rVV10 run on NaCaB5O6(OH)6·5H2O (P-1) finished: volume = 8.4 Å³/atom; vs lab value: volume 8.61 Å³/atom (diffraction)
r2SCAN+rVV10 run on Be (P6_3/mmc) finished: volume = 7.9 Å³/atom; vs lab value: volume 8.11 Å³/atom (diffraction)
optB86b-vdW run on ReCl3 (R-3m) finished: volume = 25.5 Å³/atom; vs lab value: volume 26.13 Å³/atom (diffraction)
vdW-DF-cx run on rocksalt TiC finished: volume = 10.0 Å³/atom; vs lab value: volume 10.13 Å³/atom (diffraction)
MS2 run on B19 TiPd (Pmma) finished: volume = 15.3 Å³/atom; vs lab value: TiPd (Pm-3m): volume 16.08 Å³/atom (diffraction)
vdW-DF3-opt2 run on CsLu7S11 (Cmce) finished: volume = 24.7 Å³/atom; vs lab value: volume 25.13 Å³/atom (293 K, diffraction)
r2SCANh run on Cs2ZnGe3Te8 (P212121) finished: volume = 38.3 Å³/atom; vs lab value: volume 35.86 Å³/atom (293 K, diffraction)
B3LYP run on anglesite (PbSO4) finished: volume = 14.4 Å³/atom